Calculated properties

| crystal | symmetry | case | method | remark | result | observed |
|---|---|---|---|---|---|---|
| BC15 | - | 2D sheet, near pair | WC | - | electron affinity (EA) 5.27 eV | - |
| Al5As2P3(100) surface | Imm2 | 3.9 Å thin film | PBE+D3 | doubtful: it includes the strain energy of another functional's geometry | surface energy per unit area 0.84 J m-2 | - |
| Ga8LiNa(010) surface | C2/m | 4.2 Å thin film | PBEsol | - | average nearest-neighbor distance ⟨d_NN⟩ 2.608 Å; extent of the slab's atomic coordinates along the surface normal 2.306 Å; smallest interatomic separation 2.484 Å | - |
| rhombohedral bismuth triiodide | - | 2D sheet, 3-layer stack | LDA | - | cleaving energy 0.14 J m-2 | - |
| α-germanium selenide | Pnma | 2D sheet, 1L nanosheet | LDA | - | electron affinity (EA) 3.56 eV | GeSe (Pnma): electron affinity = 4.27 eV (ionisation energy less the band gap) |
| CoCu(11-20) surface | P-6m2 | 7.4 Å thin film | PBEsol | - | density of states within about 0.2 eV of the Fermi energy 1.148 states/eV per atom; spin polarisation of the electronic states near the Fermi level -66.83 %; largest local magnetic moment (spin contribution) 1.823 Bohr magnetons | - |
| C2Hf2NTi | I4mm | V_Hf[0] center (next to 5 C and 1 N), 30-atom host supercell, chemical potentials taken from the elemental phases | PBEsol | - | defect formation energy 7.79 eV | - |
| MnPSe3 | C2/m | - | rev-vdW-DF2 | - | net magnetization 0.91 μB/atom | - |
| MgHgSe2 | P3m1 | neutral Se-on-Hg antisite, 36-atom cell | LDA | doubtful | calculated widest band gap in the vicinity of the Fermi level 0.370 eV | - |
| CCrS(100) surface | Pmn2_1 | 7.2 Å thin film | PBEsol | doubtful | density of states within about 0.2 eV of the Fermi energy 0.466 states/eV per atom | - |
| Pb2OFCl | Cmme | (110) surface, 5.3 Å film | PBE | - | IP 5.48 eV | - |
| C2Ru(100) surface | Pmmn | 3.8 Å thin film | PBEsol | - | density of states within about 0.2 eV of the Fermi energy 0.868 states/eV per atom | - |
| AlGaN2 | P3m1 | Zn_Ga center, site fraction 1/9 | PBE | doubtful: the moment doesn't fit the electron count, so bands are partly filled on this k-mesh | calculated widest band gap in the vicinity of the Fermi level 2.492 eV; calculated energy of the lowest unoccupied state relative to the highest occupied state 0.000 eV | - |
| GaInN2(010) surface | Pmc2_1 | 5.8 Å thin film | SevenNet-0 (machine-learned potential) | - | surface energy per unit area 1.15 J m-2 | - |
| GeO4Sn(001) surface | P2_1/c | 5.0 Å thin film | PBE | - | average nearest-neighbor distance ⟨d_NN⟩ 1.840 Å; extent of the slab's atomic coordinates along the surface normal 4.582 Å; smallest interatomic separation 1.758 Å | - |
| GaLuO3 | Cm | neutral Lu vacancy (6-fold site), 30-atom cell, from the pure elements | SevenNet-l3i5 (machine-learned potential) | - | defect formation energy 11.07 eV | - |
| Ta2Mo2CN | I-4m2 | - | PBEsol | - | lowest optical-branch frequency at the BZ center (negative for an imaginary mode) 147.7 cm^-1 | - |
| CoNi2Si6 | P-3m1 | Cu_Ni center, 12.5% Cu-doped | PBE | - | cell length a 3.837 Å; lattice constant c 9.357 Å; average distance from the impurity site to the 8 nearest atoms 2.403 Å; relative change in volume per atom 1.084 % | - |
| GeSi15 | Cm | neutral Si vacancy (site 7 of 15), 48-atom cell, Si-rich | PBE | doubtful: it includes the strain energy of another functional's geometry | defect formation energy 2.72 eV | - |
| HfZrTiGeO8 | I-4 | - | PBE | - | elastic stiffness coefficient c33 288.1 GPa; elastic stiffness coefficient c44 36.74 GPa; highest zone-center phonon frequency of the computed cell 748.7 cm^-1; ΔH_mix relative to HfZrGe2O8 (I-4) and HfZrTi2O8 (I-4) -8.658 meV/atom; ν (Hill average) 0.378; longitudinal wave velocity of the polycrystalline aggregate 6.423 km s⁻¹ | - |
| GeSiZr(010) surface | Fdd2 | 4.6 Å thin film | PBE | - | average nearest-neighbor distance ⟨d_NN⟩ 2.563 Å; extent of the slab's atomic coordinates along the surface normal 2.652 Å; smallest interatomic separation 2.524 Å | - |
| NbS4Sn | P-3m1 | In_Sn center, site fraction 1/4 | PBE+D3(BJ) | - | substitutional energy 0.49 eV | - |
| FeNi | - | (101)-oriented slab, t_film ≈ 10 Å, surface ∥ parent {111}_cubic, outermost Fe → Ru | r2SCAN | - | E_vac − E_F 5.23 eV | - |
| BrClCs2 | P4/mmm | - | PBE | - | CBM effective mass 0.32 m₀ | - |
| B2 CoHf(110) surface | - | 4.5 Å thin film | PW91 | - | density of states within about 0.2 eV of the Fermi energy 0.791 states/eV per atom; largest local magnetic moment (spin contribution) 0.000 Bohr magnetons | - |
| MoRe3S4Te4 | R3m | P_S center (next to 3 Re), site fraction 1/8 | PBE | doubtful: it includes the strain energy of another functional's geometry | substitutional energy 0.75 eV | - |
| C4Ge3Si | - | 2D sheet | PBE | doubtful: the cell and its end members may not have kept one structure | alloy formation energy referenced to the corresponding SiC and GeC sheets 4.048 meV/atom | - |
| PtPdNi2Si2 | P3m1 | (11-20) surface, 7.7 Å film | r2SCAN | - | density of states within about 0.2 eV of the Fermi energy 0.481 states/eV per atom | - |
| CdMgO8Zn6 | Pm | - | PBE | - | CBM effective mass 0.15 m₀ | - |
| Al2Cu(010) surface | Cmcm | 5.8 Å thin film | PET-OMat-S (machine-learned potential) | - | surface energy per unit area 1.08 J m-2 | - |
| indium monotelluride(010) surface | C2/m | 6.7 Å thin film | SevenNet-0 (machine-learned potential) | - | surface energy per unit area 0.22 J m-2 | - |
| CNNaO(11-20) surface | R3m | 6.9 Å thin film | PBE | - | calculated minimum direct energy gap 4.739 eV | - |